r2SCAN meta-GGA gives Ni7Y3Ge4 in Immm a volume of 15.2 Å³/atom. r2SCAN meta-GGA gives La4BiTe3 in I4/mmm a volume of 34.9 Å³/atom. HSE06+D3 gives CaSnCl4 in C2/m a volume of 28.0 Å³/atom. r2SCAN meta-GGA predicts that Gd4O4Se3 in Amm2 has a volume of 18.7 Å³/atom. r2SCAN meta-GGA gives Hf4ZnN3 in P63/mmc a volume of 13.5 Å³/atom. r2SCAN meta-GGA gives Heusler InPt2Sc a volume of 17.5 Å³/atom. HSE06 hybrid DFT gives trizinc diarsenate in P21/c a volume of 13.5 Å³/atom. In the lab, it shows a volume of 13.25 Å³/atom (diffraction). r2SCAN meta-GGA predicts that La5CuBi3 in P63/mcm has a volume of 31.7 Å³/atom. r2SCAN+rVV10 gives SbS in P21/c a volume of 29.0 Å³/atom. r2SCAN+rVV10 gives SnCdAg2Te4 in I-42m a volume of 33.3 Å³/atom. r2SCANh gives Al27TlCu8As18Se18 in Pm (NSP calculation) a volume of 22.5 Å³/atom. r2SCAN+rVV10 predicts that Nb3Bi5O15 in Pnc2 has a volume of 14.1 Å³/atom. r2SCAN meta-GGA gives Zr2Te in C2/m a volume of 25.2 Å³/atom. r2SCAN meta-GGA predicts that Nb2VO6 in P42/mnm has a volume of 11.4 Å³/atom. r2SCAN meta-GGA predicts that HgSi29N40 in Pm has a volume of 10.6 Å³/atom. r2SCAN meta-GGA predicts that GaZnLuO4 in R3m has a volume of 11.9 Å³/atom. r2SCAN+rVV10 gives CaCuIn3 in Pmma a volume of 22.3 Å³/atom. r2SCAN meta-GGA gives Al2IrGd in Cmcm a volume of 19.3 Å³/atom. r2SCAN+rVV10 predicts that UO2(C3H12N2)(SO4)2·H2O in P2/c has a volume of 9.3 Å³/atom. In the lab, it shows a volume of 9.48 Å³/atom (150 K, diffraction). r2SCAN meta-GGA gives ZrHf2C2 in R-3m a volume of 15.2 Å³/atom. r2SCAN+rVV10 gives ErSb24As7S48 in Cm a volume of 24.1 Å³/atom. r2SCAN+rVV10 gives BiAgNa in P4/nmm a volume of 25.4 Å³/atom. r2SCAN meta-GGA predicts that Cr47MoC48 in P-62m has a volume of 8.2 Å³/atom. r2SCAN+rVV10 predicts that KCs2SbBr6 in Fm-3m has a volume of 39.6 Å³/atom. r2SCAN meta-GGA gives NiTe7Se8O32 in P1 a volume of 15.3 Å³/atom. HSE06 hybrid DFT predicts that Ga2Ca2GeO7 in P21 has a volume of 13.6 Å³/atom. HSE06 hybrid DFT predicts that Ga20BiLa11O48 in F222 has a volume of 12.6 Å³/atom. r2SCAN meta-GGA predicts that NiMo6Te8 in P1 has a volume of 24.7 Å³/atom. r2SCAN meta-GGA gives DyGdC4 in Cmmm a volume of 14.1 Å³/atom. r2SCAN meta-GGA predicts that Lu6Se2S3 in C2/m has a volume of 21.8 Å³/atom. r2SCAN meta-GGA gives D019 GaTi3 a volume of 16.2 Å³/atom. As measured, it has a volume of 16.54 Å³/atom (diffraction). r2SCAN+rVV10 predicts that TaInMg2O6 in R3 has a volume of 11.1 Å³/atom.